Calculated properties

CaGeI4 (C2/m); LDA; V/N: 35.4 Å3/atom
hafnium aluminum boride (Hf3Al2B4) (R32), -1.6% uniaxial strain parallel to [1-100]; HSE06; V/N: 12.3 Å3/atom
intermetallic Mg3Au4Zn (P4/mmm); PET-MAD-S 1.6 (machine-learned potential); V/N: 17.1 Å3/atom
gallium aluminum nitride (GaAl4N5) (R3m), P = 2 GPa; PET-OMat-S (machine-learned potential); V/N: 10.8 Å3/atom
intermetallic MgCuIn (F-43m); LDA; V/N: 18.8 Å3/atom
intermetallic WTa2Pt (P4/mmm); LDA; V/N: 16.1 Å3/atom
In4AlAs2Sb3 (Cm); r2SCAN; V/N: 31.1 Å3/atom
intermetallic Nb5Zn (Cmmm); r2SCAN; V/N: 17.4 Å3/atom
intermetallic CuAg3 (P-6m2); r2SCAN; V/N: 16.0 Å3/atom
lead tin selenide (PbSnSe2) (P4/nmm); PET-MAD-S 1.6 (machine-learned potential); V/N: 28.7 Å3/atom
TaZnBi (I4/mmm); HISS+SOC; V/N: 20.6 Å3/atom
intermetallic TiPd3Au2 (Cmmm); BEEF-vdW; V/N: 16.5 Å3/atom
calcium zinc phosphide (CaZn5P4) (P-3m1); r2SCAN; V/N: 17.8 Å3/atom
Cd3STe2 (Imm2), -2% isotropic strain within the (001) plane; r2SCAN; V/N: 31.2 Å3/atom
CsRbGe2F6 (Pm); PET-MAD-S 1.6 (machine-learned potential); V/N: 21.0 Å3/atom
magnesium cadmium zinc selenide (Mg2CdZnSe4) (P-4m2); MACE-MPA-0 (machine-learned potential); V/N: 27.0 Å3/atom
MgCN2 (R-3m), +0.5% biaxial strain in the (11-20) plane; mBEEF; V/N: 11.0 Å3/atom
LuSc2Co3C6 (C2); N12; V/N: 10.4 Å3/atom
zirconium nickel silicide (ZrNiSi4) (R-3m); PBEsol; V/N: 15.4 Å3/atom
intermetallic W10AgAu (C2/m); MACE-MPA-0 (machine-learned potential); V/N: 16.1 Å3/atom
RbNa2SbO4 (I-42m), +3% isotropic strain within the (001) plane; r2SCAN; V/N: 17.5 Å3/atom
intermetallic NbCo2 (Fd-3m); PBEsol; V/N: 12.2 Å3/atom; vs observed: volume = 12.95 Å³/atom (diffraction)
ZrS (zirconium monosulfide) (P4/nmm); TM; V/N: 17.7 Å3/atom; vs observed: volume = 19.88 Å³/atom (diffraction)
silver thallium bismuth oxide (Ag3Tl2BiO6) (C2/m); PBEsol; V/N: 16.8 Å3/atom
ilmenite-type LiNbO3 (R-3), -2% biaxial strain in the (11-20) plane; HSE06; V/N: 10.8 Å3/atom; vs observed: unstrained LiNbO3 (R-3): volume = 11.26 Å³/atom (diffraction)
SrCaAu2 (Amm2); LDA; V/N: 25.5 Å3/atom
barium strontium carbide (Ba3SrC8) (C2); r2SCAN; V/N: 22.4 Å3/atom
rock salt lead monoselenide, P = 2 GPa; HSE06; V/N: 28.3 Å3/atom; vs observed: PbSe (Fm-3m) at ambient pressure: volume = 28.45 Å³/atom (120 K, diffraction)
SrYSn4 (I-4m2); LDA; V/N: 28.5 Å3/atom
intermetallic Ag4Cu (Immm); PBEsol; V/N: 15.7 Å3/atom
Ti3V3Al2C4 (P-3m1); r²SCAN+SOC; V/N: 11.8 Å3/atom
intermetallic BaSr3Pd (I4mm); r²SCAN+D3(BJ)-ATM; V/N: 46.9 Å3/atom